We ran r²SCAN+SOC on the Si(Sn) defect (11-fold site) in rhombohedral Sc₂Rh₃Sn₂ [R3m, No. 160] (1 out of 8) and found that its substitution energy is 0.23 eV.

When the (0 1 0) facet of monoclinic CdSn₅Se₆ [C2/m, No. 12] (film thickness 6.3 Å) is calculated with r2SCAN meta-GGA, the mean distance to the nearest neighbour is 2.868 Å, the distance between the film's outermost nuclei is 4.006 Å and the shortest distance between two atoms is 2.822 Å.

When a (001)-oriented film of La₃Ni₃Ge₂ (slab thickness of about 8 Å, indexed in the ordered cell, La atoms nearest the surface replaced with Y) is calculated with DFT (PBEsol), the mean distance to the nearest neighbour is 2.538 Å, the height between the outermost atoms is 5.335 Å and the distance from a replaced site to the nearest atom of the rest of the film is 2.960 Å.

When trigonal Cu₂Ru₁₀Ir₁₅Co₉ [P31m, No. 157] (intermediate defect pair) is calculated with CHGNet 0.3.0 (machine-learned potential), the interaction energy of the pair (negative for attraction) is 0.038 eV.

When the (1 1 0) facet of tetragonal Ni₄ZnAl₃ [P4/mmm, No. 123] (film thickness 4.0 Å) is calculated with r2SCAN meta-GGA, the work function is 4.70 eV.

When triclinic Zn₃P₂O₈ [P1̄, No. 2] is calculated with r2SCAN meta-GGA, the volume is 11.2 Å³ per atom. In the lab, Zn3P2O8 (C2/c) shows a volume of 12.80 Å³/atom (diffraction).

When a neutral Pt vacancy (5-fold site) in Ca2TaPt3Ge4 [P-4m2] (30-atom cell, from the pure elements) is calculated with r²SCAN+SOC, the formation energy is 1.79 eV.

When orthorhombic GaSBr [Pmn2₁, No. 31] is calculated with HSE06+D3, the volume is 26.6 Å³ per atom.

When the (110) surface of CeSi2 [I41/amd] (10.0 Å film) is calculated with optB86b-vdW (remark: doubtful: it includes the strain energy of another functional's geometry), the surface energy is 1.23 J/m².

We ran r²SCAN+D3(BJ) on the neutral V(Zn) defect (site 2 of 5) in rhombohedral Cd₂Zn₅S₆Se [R3m, No. 160] (42-atom host supercell, chemical potentials taken from the elemental phases) and found that its formation energy is 4.47 eV.

When La8Ga2Si [P-1] is calculated with HSE06 hybrid DFT, the density of states within about 0.4 eV of the Fermi level is 0.803 states/eV per atom.

We ran optB86b-vdW on a neutral Al-on-Pt antisite in YPt2Al [R-3m] (32-atom cell) and found that its density of states within about 0.4 eV of the Fermi level is 0.479 states/eV per atom.

We ran HSE06 hybrid DFT on Ta substituting for Ga in zinc-blende GaSb [F-43m] (3.7% Ta) and found that its net spin moment of the cell is 2 μB and its largest spin moment on one atom is 1.189 μB.

We ran DFT-LDA on the neutral V(N) defect (next to 2 Al and 2 Ga) in tetragonal GaAl₃N₄ [P4̄m2, No. 115] (32-atom host supercell, chemical potentials taken from the elemental phases) (remark: doubtful: it includes the strain energy of another functional's geometry) and found that its formation energy is 4.90 eV.

We ran vdW-DF2 on the (1 1 0) facet of tetragonal La₅Ag₃ [P4/mmm, No. 123] (film thickness 8.0 Å) (remark: doubtful: it includes the strain energy of another functional's geometry) and found that its surface energy is 0.78 J/m².

We ran HISS on the (112̄0) facet of rhombohedral RbGdO₂ [R3̄m, No. 166] (film thickness 5.3 Å) and found that its ionization potential is 4.10 eV.

We ran DFT (PBEsol) on the (0 1 0) facet of orthorhombic TiW₂NbO₈ [Cmm2, No. 35] (film thickness 3.4 Å) and found that its surface energy is 1.26 J/m².

When cubic Sr₃CaO₄ [Pm3̄m, No. 221] is calculated with rSCAN, the mean electron effective mass is 0.53 electron masses.

When Ba2CN2Br2 [C2/m] is calculated with vdW-DF3-opt2, the formation energy is -1.64 eV per atom.

When tetragonal Ni₄Ag₃ [I4/mmm, No. 139] is calculated with DFT (PBEsol), the net magnetic moment is 0.31 μB per atom.

We ran MEAM (force field) on trigonal Ti₅V₇ [P3̄m1, No. 164] (remark: without LO-TO splitting) and found that its highest zone-center phonon frequency is 355 cm⁻¹.

When a neutral Sb vacancy (site 1 of 2) in Sb3Se4 [R-3m] (49-atom cell, Se-rich) is calculated with HSE06+D3(BJ) (remark: doubtful: it includes the strain energy of another functional's geometry), the formation energy is -1.50 eV.

We ran OFR2 on an isolated sheet of hexagonal TaTe₂ (tantalum(IV) telluride) [P6̄m2, No. 187] (2 layers thick) and found that its density of states within about 0.2 eV of the Fermi level is 0.899 states/eV per atom.

We ran EV93 on the neutral Hᵢ defect in tetragonal RuPt₂ [I4/mmm, No. 139] (supercell of 27 atoms) and found that its density of states within about 0.4 eV of the Fermi level is 1.331 states/eV per atom.